Computed values

Crystal & Space group & System & observed & Functional & Remark & Result \\
\hline
CsKTa2O6 & Fm-3m & - & - & rMS-RPBEl & doubtful: the cell and its end members may not have kept one structure & ΔH$_{mix}$ relative to KTaO$_3$ (Pm-3m) and CsTaO$_3$ (Pm-3m) 12.32 meV per atom \\
zinc-blende BeO & - & under biaxial strain of +2% in the (110) plane & unstrained BeO (P63mc): volume = 6.90 Å³/atom (diffraction) & MS2 & - & mean atomic volume 7.0 Å^3/atom \\
tetragonal AgGaGeSe$_4$ & #82 & - & - & WC & - & hole effective mass m$_h$* harmonically averaged over directions 0.235 mₑ \\
Pb2MgSnTe4 & R3m & +1% biaxial strain in the (11-20) plane & - & CHGNet 0.3.0 (machine-learned potential) & without LO-TO splitting & top zone-centre optical mode 150 1/cm \\
awaruite (Ni$_3$Fe) & - & - & ordered moment = 3 μB (for Fe, ordered alloy, approximate value, neutron scattering) & DFT-r2SCAN & - & N(E) within ~0.2 eV of E$_F$ 0.583 states/eV per atom; average v$_F$ 3.936 10⁵ m/s; spin polarization around the Fermi energy -57.45 %; largest single-site spin moment (m$_{max}$) 3.209 μ_B \\
rhombohedral ScGaN$_2$ & #166 & uniaxial strain ∥ [0001]: +2% & - & DFT-HSE06 & - & calculated band-gap energy 2.60 eV \\
rhombohedral La$_2$FeZnO$_6$ & #148 & - & - & DFT-r2SCAN & doubtful & softest optical mode frequency at q = 0 (negative if unstable) -54.84 1/cm \\
K2CrOCl5 & Cm & - & - & vdW-DF-cx & doubtful & electron effective mass 8.49 mₑ \\
rhombohedral Pt$_2$Au$_3$ & #166 & - & - & MACE-MPA-0 (machine-learned potential) & - & softest optical mode frequency at q = 0 (negative if unstable) 29.51 1/cm \\
rhombohedral Mg$_3$V$_2$O$_8$ & #166 & - & - & DFT-r2SCAN & - & softest optical mode frequency at q = 0 (negative if unstable) 177.9 1/cm; orientationally averaged electronic relative permittivity ε$_r$,∞ 3.471; long-wavelength index of refraction (isotropic average) 1.863; birefringence Δn (n$_e$ − n$_o$) 0.039 \\
RhPt2Ga2 & P-3m1 & - & - & DFT-r2SCAN & - & softest optical mode frequency at q = 0 (negative if unstable) 95.38 1/cm \\
NiAuAl2 & P3m1 & - & - & DFT-r2SCAN & - & basal-plane resistivity due to electron-phonon scattering at 300 K 12.15 micro-ohm cm; ρ$_{ph}$(300 K) along c 12.82 micro-ohm cm; total EPC strength λ 0.417; electron mean free path λ (300 K) 9.288 nm \\